Simulation summary

GW (G0W0 from PBE) gives Al2 As1 P1 (P-4m2) a computed band gap of 1.83 eV.

PBE0@PBE predicts that the (001) surface of Al2Ge2O7 (C2/c) (9.1 Å film) has a computed band gap of 6.14 eV.

HSE06@PBE predicts that hafnium zirconate (100) (P21) (thickness t = 10.1 Å) has a computed band gap of 5.20 eV.

HSE06 gives Re1 S3 Se1 W1 (P3m1) a computed band gap of 0.00 eV.

In experiments on bulk Bi2 S1 Te2 (R-3m), the band gap is 0.22 eV (polycrystal, from the Seebeck coefficient against temperature). HSE06@PBE gives a nanosheet of Bi2 S1 Te2 (R-3m) (layer count 1) a computed band gap of 1.53 eV.

HSE06@PBE gives Al1 Ga5 P6 (Cm) a computed band gap of 2.33 eV.

When bulk SiC (2H, P63mc) is measured, the band gap is 3.2 eV. LDA predicts that 2H-carborundum (10-10) (H-passivated thin film, t = 10.7 Å) has a computed band gap of 2.78 eV.

Experiment gives bulk TaNO (P21/c) a band gap of 2.4 eV (powder, diffuse reflectance). HSE06@PBE gives the (001) surface of β-TaNO (P21/c) (5.1 Å film) a computed band gap of 3.06 eV.